1T-hafnium diselenide by MACE-MPA-0+D3(BJ) (machine-learned potential) => volume per atom 23.9 Å³ per atom
zinc-blende lead(II) sulfide by optB88-vdW => volume per atom 37.6 Å³ per atom; vs observed: PbS (Fm-3m): volume = 26.06 Å³/atom (250 K, diffraction)
hexagonal Al2SeS (P-6m2) by PBE+D3(BJ) => volume per atom 22.9 Å³ per atom
hexagonal ThZn2 (P6/mmm) by PET-MAD-S 1.6 (machine-learned potential) => volume per atom 21.5 Å³ per atom; vs observed: volume = 21.23 Å³/atom (diffraction)
orthorhombic yttrium scandate (Imma) by PBEsol => volume per atom 12.3 Å³ per atom
monoclinic V6CN5 (P2/m), biaxially strained by +2% in the (001) plane by r²SCAN => volume per atom 8.9 Å³ per atom
tetragonal AlWMo (I4mm) by PBEsol => volume per atom 15.3 Å³ per atom
rock-salt potassium chloride (Fm-3m) by PET-MAD-S 1.6 (machine-learned potential) => volume per atom 31.1 Å³ per atom; vs observed: volume = 31.08 Å³/atom (298 K, diffraction)
rhombohedral Al4P2AsSb (R3m) by PBE+D4 => volume per atom 22.9 Å³ per atom
GaAl7 (P4/mmm) by PBEsol => volume per atom 16.3 Å³ per atom
cubic tellurium (Pm-3m) by r²SCAN => volume per atom 32.4 Å³ per atom; vs observed: Te (P3121): volume = 34.00 Å³/atom (diffraction)
Pb2SSe (P21/m), -1.2% uniaxial strain along [001] by MACE-MPA-0 (machine-learned potential) => volume per atom 28.6 Å³ per atom
Zn2SeTe (R3m) by PET-MAD-S 1.6 (machine-learned potential) => volume per atom 25.6 Å³ per atom
tetragonal HfZrN2F2 (P-4m2) by TPSS => volume per atom 11.5 Å³ per atom
wurtzite gallium phosphide (P6_3mc) by r²SCAN => volume per atom 20.2 Å³ per atom; vs observed: GaP (F-43m): volume = 20.24 Å³/atom (diffraction)
hexagonal Mg2ZnO3 (P-6m2), biaxially strained by +1% in the (0001) plane by PET-OMAD-S (machine-learned potential) => volume per atom 11.3 Å³ per atom